Simulation summary

| Crystal | Space group | System | expt. | Theory | Remark | Mean atomic volume [Å³/atom] |
|---|---|---|---|---|---|---|
| AgNiSn | No. 216 | - | - | PET-OMat-S (machine-learned potential) | - | 18.7 |
| Ac2FeNaO6 | No. 225 | - | - | BEEF-vdW | not the ground state | 13.0 |
| GeSe | No. 194 | pressure: 1 GPa | GeSe (Pnma) at ambient pressure: volume 22.91 Å³/atom (diffraction) | rMS-RPBEl | - | 22.4 |
| Ag3Cu5 | No. 10 | - | - | GGA-PBEsol | - | 13.5 |
| Ag2Ba3P4 | No. 12 | - | - | HSE | - | 25.2 |
| Ni5Si | Pmmn | spins ferromagnetic | - | GGA-PBEsol | - | 10.4 |
| CLi2N2 | No. 139 | (001) biaxial strain, ε = -1% | unstrained CLi2N2 (I4/mmm): volume 11.78 Å³/atom (diffraction) | PET-OMat-S (machine-learned potential) | - | 11.8 |
| Ca2NiO6Pd | No. 148 | R-3 site ordering, fraction of unlike pairs = 100% | - | HSE | - | 11.8 |
| ordered YAs0.75P0.25 | No. 221 | - | - | rev-vdW-DF2 | - | 23.8 |
| Ge3Bi2Te6 | R3m | at 6 GPa | Ge3Bi2Te6 (R3m) at ambient pressure: volume 28.37 Å³/atom (diffraction) | rVV10 | - | 28.4 |
| Ag3Co2Ni | No. 156 | (0001) biaxial strain, ε = +2% | - | EAM (force field) | - | 14.7 |
| SrAg2Ga3 | P6/mmm | - | - | PET-OMAD-S (machine-learned potential) | - | 19.6 |